Benchmark for Cs2HPO4·2H2O (P21/c)

Volume. Calculations give 13.62 Å³/atom with r²SCAN. Experiment gives 13.44 Å³/atom (100 K, diffraction).